Simulation summary

With optPBE-vdW, we obtain for Ni3Pt (P63/mmc) a magnetic moment per atom of 0.6 μB per atom. Experiment gives Ni0.75Pt0.25 (alloy) a saturation moment per atom of 0.44 μB.
Calculations on ErP (Fm-3m) (+3.6% biaxial strain in the (110) plane) with WC (remark: not the ground state; doubtful: the run may have ended in a false, metastable or unconverged electronic or spin state) yield a magnetic moment per atom of 1.4 μB per atom.
With r2SCAN, we obtain for Mn2Ga5 (P4/mbm) (-4.5% biaxial strain in the (001) plane, other dimensions held) a magnetic moment per atom of 0.7 μB per atom. In the lab, unstrained Mn2Ga5 (P4/mbm) shows a saturation moment per atom of 0.3871 μB (magnetisation measurement).
Calculations on Mn2Co21B6 (Fm-3m) (-1.5% biaxial strain parallel to (001)) with r2SCAN yield a magnetic moment per atom of 1.2 μB per atom.
Calculations on FeCoPtAu5 (Pmm2) with HSEsol yield a magnetic moment per atom of 0.7 μB per atom.
With HSE06, we obtain for CsScMnI6 (P312) (+1.5% biaxial strain parallel to (0001)) a magnetic moment per atom of 0.6 μB per atom.
With HSE06, we obtain for CsTlVF2Br4 (I-4m2) a magnetic moment per atom of 0.1 μB per atom.
Calculations on LiNiI4 (P2/m) with HSEsol yield a magnetic moment per atom of 0.2 μB per atom.
With LDA+SOC, we obtain for Hf3Fe (P4/mmm) a magnetic moment per atom of 0.1 μB per atom.
With LDA, we obtain for double perovskite strontium copper tellurate a magnetic moment per atom of 0.1 μB per atom.
With PBEsol, we obtain for Ba3Fe2CuO8 (Pmmm) a magnetic moment per atom of 0.5 μB per atom.
Calculations on Mn6Ga2C (Fm-3m) with BLYP yield a magnetic moment per atom of 1.3 μB per atom.